Calculated properties

Within PBEsol, a (1 1 0) slab of V3Mn2Fe (No. 123) (film thickness 8.0 Å) is found to have a magnetization M of 0.00 μB/atom.
Measurements on undoped Mg2PN3 (Cmc21) find a band gap of 5.0 eV (powder, diffuse reflectance). Within r²SCAN50, titanium substituting for magnesium (Ti_Mg) in Mg2PN3 (No. 36) (site fraction 1/12) (remark: doubtful) is found to have a calculated maximum bandgap in the neighbourhood of the Fermi energy of 5.779 eV.